RbCeOSe (Pmm2), +1.2% biaxial strain in the (001) plane
functional: PBEsol
longest distance from O to its first shell of neighbours: 2.188 Å
strain normal to the (001) plane: -1.821 %

6H-ZnS (P63mc)
functional: HSE06@PBE
theoretical smallest direct gap: 3.187 eV
experiment: band gap = 3.84 eV (6H)

orthorhombic AgNiCu2Al4 (Pmmm)
functional: LDA (VWN)
theoretical band gap: 0.00 eV

rhombohedral ScGaO3 (R32)
functional: LDA
theoretical band gap: 4.02 eV

Ta3Nb2C5 (Cm)
functional: PBEsol
density: 11.57 g/cm³
mean distance to the nearest neighbour: 2.250 Å
lattice constant a: 12.58 Å
lattice constant b: 3.024 Å
lattice constant c: 5.961 Å
β of the conventional cell: 94.03 °

rhombohedral HfGeSi4N8 (R3m)
functional: PBE
theoretical band gap: 1.46 eV

trigonal Zn3S2Se (P3m1), -1.2% (11-20) biaxial strain
functional: PBE
electron effective mass: 0.14 electron masses

trigonal MgZnO2 (P3m1), (10-10) in-plane biaxial strain of -3%, no out-of-plane cell relaxation
functional: PBEsol
remark: without LO-TO splitting
highest zone-center phonon: 687 cm⁻¹

tetragonal CoAu3AgCd3 (P4mm), [001] axis strained uniaxially by -1.6%
functional: PBE
magnetic moment: 0.18 μB per atom

monoclinic AgCuAl2 (P2/m), -2.4% (001) biaxial strain
functional: EAM (force field)
remark: doubtful: it relaxed to a cell whose proportions differ from the given one's by over 8%
volume: 15.2 Å³ per atom

monoclinic Cd3ZnSSe3 (Pm), +0.8% (001) biaxial strain
functional: PBE
lattice constant a: 7.025 Å
lattice constant b: 4.284 Å
lattice constant c: 7.299 Å
density: 5.077 g/cm³
mean distance to the nearest neighbour: 2.540 Å
shortest distance from Zn to its first shell of neighbours: 2.377 Å

A15 Zr3Sn (Pm-3n)
functional: LDA
volume: 21.2 Å³ per atom
experiment: volume = 22.31 Å³/atom (diffraction)